Simulation summary

We ran HSE06 on orthorhombic Mn3Co5RuBi3 (space group #44) and found that its theoretical band gap is 0.00 eV.
We ran HSE06@PBE on trigonal LaLuO3 (space group #156) (at 12 GPa) and found that its theoretical band gap is 6.13 eV. Experiment gives LaLuO3 (Pnma) an optical gap of 5.6 eV (at an unstated temperature, on a single crystal).
We ran HSE06 on monoclinic Cd6Te5Se (space group #8) and found that its volume is 34.2 Å³/atom.
When tetragonal Rb2SeI4 (space group #139) (on the lattice of K2SeI4) is calculated with HSE06, the lowest optical phonon at the zone centre (negative if imaginary) is 22.74 cm⁻¹.
When monoclinic Cd3Zn3S2Te4 (space group #8) is calculated with HSE06, the theoretical band gap is 1.05 eV.
When tetragonal WRuAl2 (space group #139) is calculated with r2SCAN+rVV10, the density of states within about 0.2 eV of the Fermi level is 0.657 states/eV per atom and the mean Fermi velocity is 5.668 10⁵ m/s.
We ran r2SCAN on tetragonal Mg2AuNi (space group #123) and found that its energy of formation is -0.32 eV/atom.
When cubic Cs2LiAlCl6 (space group #225) is calculated with PBEsol, the mean electron mass is 0.50 m_e.
We ran r2SCAN+D3(BJ) on trigonal HfSn3S6Te2 (space group #156) and found that its volume is 25.0 Å³/atom.
We ran PET-MAD-S 1.6 (machine-learned potential) on MgInGaTe2S2 (space group P1) and found that its lowest optical phonon at the zone centre (negative if imaginary) is 69.75 cm⁻¹.
When monoclinic Na2LaBiTe4 (space group #10) is calculated with r2SCAN, the volume is 34.0 Å³/atom.
When monoclinic Zn2CdGe3As6 (space group #5) is calculated with PBEsol, the volume is 23.2 Å³/atom.